First-principles data

Be4B6O12Te [I-43m] (element: Te) was studied in r²SCAN, initial state alone, where its average Te 3d5/2 binding energy in the initial-state approximation equals 568.68 eV and its maximum Te 3d5/2 BE difference between sites (initial-state estimate) equals 0.00 eV. Experimentally, Rh3LaB (Pm-3m) has a band gap of 0 eV (a metal, no gap). Within r²SCAN+rVV10, perovskite-type Rh$_{3}$LaB is found to have a theoretical energy gap of 0.0 eV. Within PBE, In$_{5}$Y$_{4}$Sr [#123] is found to have an E$_{f}$ of -0.5 eV/atom. ordered MgSe$_{0.5}$S$_{0.5}$ [#123] was studied in r²SCAN+rVV10, where its calculated density equals 3.51 g/cm^3, its energy relative to the most stable decomposition products equals 22 meV atom⁻¹ and its E$_{coh}$ equals 3.92 eV/atom. Within r²SCAN+rVV10, the (001) surface of ZnIn2S4 [P21/m] is found to have a valence band maximum below the vacuum level of 7.1 eV. The (110) surface of MoTh$_{2}$ [#140] was studied in r²SCAN+rVV10, where its work function equals 3.2 eV. GaP doped to 10^19.3 cm⁻³ with magnesium, grown at 1000 °C in 10^−1 bar of hydrogen with the anion chemical potential a fraction 0.6 of the way from the anion-poor to the anion-rich limit, and subsequently annealed at 475 °C was studied in VASP (PBEsol with hybrid band edges) (remark: in holes, at the solubility limit), where its common logarithm of the doping limit per cubic centimetre equals 18.26. Within HSE06+D3, Zn2ZrON2 [R3m] is found to have a total magnetic moment per atom of 0.0 μ_B/atom. Within r2SCAN, Al$_{2}$ZnLi$_{2}$O$_{5}$ [#12] is found to have a cell volume per atom of 8 Å^3/atom. Within r²SCAN+rVV10, Pb$_{2}$BI$_{7}$ [#1] is found to have a calculated density of 4.66 g/cm^3, an energy relative to the most stable decomposition products of 34 meV atom⁻¹ and an E$_{coh}$ of 2.70 eV/atom. Within r2SCAN, the (111) surface of SnPtMgNa [#216] is found to have an E$_{surf}$ of 0.5 J/m^2. rhombohedral CsGeCl$_{3}$ [#160] (start: r²SCAN) was studied in GW (G₀W₀@r²SCAN), where its theoretical energy gap equals 3.4 eV. HoOF [#216] was studied in HSE06 (remark: 4f levels left out), where its theoretical smallest direct gap equals 7.75 eV. The (11-2) surface of RaSeS [P-1] was studied in r²SCAN+rVV10, where its valence band maximum below the vacuum level equals 4.9 eV. Within r2SCAN, the (120) surface of K2SnO3 [Pnma] is found to have an E$_{surf}$ of 0.6 J/m^2. Mo$_{5}$V$_{2}$S$_{13}$ [#146] was studied in LDA, where its cell volume per atom equals 16 Å^3/atom.